Within r²SCAN, TaMoAsP (Imm2) (on the lattice of TaNbAsP) (remark: doubtful) is found to have a direction-averaged Drude plasma frequency of 3.917 eV.

Within GGA-PBEsol, RhCuAl2 (P4/mmm) is found to have an average volume per atom of 13 A^3/atom.

trigonal GeHf2C3 (No. 156) was studied in r²SCAN, where its min. optical phonon freq. at Γ (imag. as negative) equals 37.84 cm^-1.

HfSeTe (C2/m) was studied in rev-vdW-DF2, where its density of electronic states g(E) within roughly 0.2 eV on either side of the Fermi level equals 0.122 states/eV per atom.

Within EAM (force field), tetragonal intermetallic NiPtCu8 (No. 83) (+1.6% (001) biaxial strain) (remark: without LO-TO splitting) is found to have an ω_max(Γ) of 283 cm^-1.

rhombohedral ordered PbS0.8Se0.2 (No. 166) was studied in N12 (remark: doubtful), where its electron band mass equals 0.16 m0.

VMoO5 (P4/n) was studied in LDA+SOC, where its density of electronic states g(E) within roughly 0.4 eV on either side of the Fermi level equals 0.232 states/eV per atom, its largest local magnetic moment (spin contribution) equals 0.619 μB and its largest absolute orbital contribution to an atom's magnetic moment equals 0.028 μB. As measured, it has an ordered moment of 0.41 μB (for V, 2 K, neutron powder diffraction).

Within PBEsol+D3, monoclinic barium strontium calcium telluride BaSr2Ca2Te5 (No. 12) is found to have a computed band gap of 1.7 eV.

Within HSE12s, cubic niobium oxide NbO (No. 221) (+1% axial strain along [111] at fixed cross-section) is found to have a density of electronic states g(E) within roughly 0.2 eV on either side of the Fermi level of 0.214 states/eV per atom, a ΔE vs. the undeformed cell of 1.750 meV/atom and a σ (uniaxial, tension positive) of 4.621 GPa.

Within SevenNet-l3i5 (machine-learned potential), Pb2ZnS3 (C2/m) is found to have an average volume per atom of 25 A^3/atom.

Within PET-OMat-S (machine-learned potential), trigonal HgZn7S4Se4 (No. 156) is found to have a B_0 of 59 GPa.

Within HSE, rhombohedral InAl4P4As (No. 160) (uniaxially strained by +1% along [1-100]) is found to have a computed band gap of 1.9 eV.

Within AM05, orthorhombic tantalum cobalt silicide TaCoSi (No. 63) (remark: doubtful: it includes the strain energy of another functional's geometry) is found to have a ΔE_f of -0.7 eV per atom.

orthorhombic Al4S4TeSe (No. 44) was studied in AK13, where its ⟨ε_∞⟩ equals 4.097 and its direction-averaged n(0) equals 2.024.

Within SCAN+rVV10, orthorhombic ordered Si0.5Ge0.5 (No. 45) is found to have a density of electronic states g(E) within roughly 0.2 eV on either side of the Fermi level of 0.075 states/eV per atom.

Within r²SCAN, tetragonal ordered Mo0.75W0.25O3 (No. 75) (remark: doubtful: the cell and its end members may not have kept one structure) is found to have a mixing enthalpy with respect to P4/ncc WO3 and P4/ncc MoO3 of 2.960 meV/atom.

Within r²SCAN, cubic CsRbNaAlH6 (No. 216) is found to have a calculated density of 3.027 g/cc, a mean nearest-neighbor separation of 2.094 Å, a lattice parameter a of 8.444 Å, an avg. distance from Rb to its 12 NNs of 3.003 Å and an avg. distance from Cs to its 12 NNs of 3.003 Å.

Si2SnGe (Cc) (+2% uniaxial strain along [001]) was studied in HSE (remark: without LO-TO splitting), where its ω_max(Γ) equals 478 cm^-1.

tetragonal InB4P4Sb (No. 82) was studied in GGA-PBEsol, where its direction-averaged n(0) equals 3.485.

tetragonal tantalum nitride Ta4N3 (No. 139) was studied in PET-OMat-S (machine-learned potential), where its average volume per atom equals 12 A^3/atom.

Within LDA, hexagonal aluminum oxide Al2O3 (No. 194) is found to have an average volume per atom of 9 A^3/atom. When Al2O3 (R-3c) is measured, the volume is 8.50 Å³/atom (diffraction).

cubic CaZrO3 (Pm-3m) was studied in HSE, where its average volume per atom equals 14 A^3/atom. Experimentally, it has a volume of 12.99 Å³/atom (diffraction).

monoclinic La3YSc2Se3S3 (No. 8) was studied in GGA-PBEsol (remark: without LO-TO splitting), where its ω_max(Γ) equals 310 cm^-1.

ε-Co3N (-0.75% (11-20) biaxial strain) was studied in GGA-PBEsol, where its min. optical phonon freq. at Γ (imag. as negative) equals 150.9 cm^-1.